Simulation summary

formula	space group	system	experimental value	method	remark	result
rock-salt scandium monobismuthide(001) slab	-	14.9 Å film	-	vdW-DF-cx	-	workfunction 4.25 eV
B1 lanthanum monoantimonide	-	-	-	r2SCAN+D4	doubtful	DOS near E_F (about ±0.2 eV) 0.074 states/eV per atom
trigonal Cd₆S₅Se	P3m1	-	-	revPBE	doubtful: it includes the strain energy of another functional's geometry	formation energy -0.59 eV per atom
Li2AgSn	Fm-3m	(110) surface, 6.7 Å film	-	revPBE	doubtful	DOS near E_F (about ±0.2 eV) 0.405 states/eV per atom
monoclinic ordered BiSbS₁.₅Te₁.₅	Cm	-	-	r2SCAN+rVV10	-	calculated energy band gap 0.17 eV
rhombohedral ordered Sc₀.₇₅In₀.₂₅N	R-3m	-	-	DFT (PBEsol)	-	a-axis length 3.207 Å; length of lattice vector c 31.10 Å; ρ_calc 5.499 g/cm³; average distance from each atom to its closest neighbor 2.246 Å; smallest interatomic separation 2.226 Å
trigonal MoSSe	P-3m1	nanosheet, 4 layers	-	HSE06@PBE	-	valence band maximum below the vacuum level 4.74 eV
rhombohedral TlAuP₂(11-20) slab	R3m	8.1 Å film	-	DFT (PBEsol)	-	average distance from each atom to its closest neighbor 2.398 Å; film thickness t from the outermost nuclear positions 7.119 Å; smallest interatomic separation 2.302 Å
orthorhombic SnHfO₄(100) slab	Cmmm	6.8 Å film	-	HSE06@PBE	-	electron affinity χ 5.48 eV
orthorhombic Hf₃Ge₄Si₂	C222	-	-	rev-vdW-DF2	-	V/N 17.5 A^3/atom
hexagonal Cs₃CuO	P6₃/mmc	-	-	PBE+D3(BJ)	-	formation energy -0.39 eV per atom
trigonal KZnLaH₆	P3m1	-	-	DFT (PBEsol)	-	a-axis length 5.175 Å; length of lattice vector c 4.189 Å
rutile-type ruthenia(001) slab	-	7.7 Å film	-	DFT (PBEsol)	-	surface energy γ 2.03 J/m^2
rhombohedral CoPd(10-10) slab	R-3m	3.8 Å film	-	DFT (PBEsol)	-	average distance from each atom to its closest neighbor 2.449 Å; film thickness t from the outermost nuclear positions 2.824 Å; smallest interatomic separation 2.306 Å
trigonal CaMg₂Sb₂(10-11) slab	P-3m1	17.7 Å film	-	PBE+D3	doubtful: it includes the strain energy of another functional's geometry	surface energy γ 0.92 J/m^2
Ag3Cd	P63/mmc	neutral Ag-on-Cd antisite, 24-atom cell, Ag-rich	-	DFT (PBEsol)	-	E_form -0.01 eV
ordered Sn₀.₅Ge₀.₅	-	film with its surfaces parallel to the (100) planes, about 11 Å thick, with Ta for the outermost Sn	-	DFT (r2SCAN)	-	DOS near E_F (about ±0.2 eV) 0.455 states/eV per atom
α-aluminum(III) oxide(0001) slab	-	10.8 Å film	Al2O3 (phase not stated): electron affinity 1.35 eV	DFT (PBE)	-	electron affinity χ 1.70 eV
monoclinic Sr₂MgB₂O₆(100) slab	C2/m	8.0 Å film	bulk Sr2MgB2O6 (C2/m): optical gap 7.21 eV (single crystal, UV cut-off edge in transmission)	HSE06@PBE	-	calculated energy band gap 4.77 eV
C15 ZrMo₂	Fd-3m	neutral Zr vacancy, 24-atom cell, Mo-rich	-	r2SCAN+rVV10	doubtful: it includes the strain energy of another functional's geometry	E_form 5.60 eV
trigonal Ti₃Co₃Ge₂Si	P3	neutral C interstitial, 27-atom cell, from the pure elements	-	DFT (LDA)	doubtful: it includes the strain energy of another functional's geometry	E_form 0.59 eV
trigonal InAl₂P₂As	P3m1	neutral O interstitial, 24-atom cell, from the pure elements	-	vdW-DF2	doubtful: it includes the strain energy of another functional's geometry	E_form -1.75 eV
cubic ZrGeSi₄N₈	F-43m	-	-	PET-OMAD-S (machine-learned potential)	-	S-wave velocity of the polycrystalline material 4.917 km/s; Θ_D (elastic) 773.9 K
tetragonal LaFeSi	P4/nmm	-	-	PW91	-	DOS near E_F (about ±0.2 eV) 0.889 states/eV per atom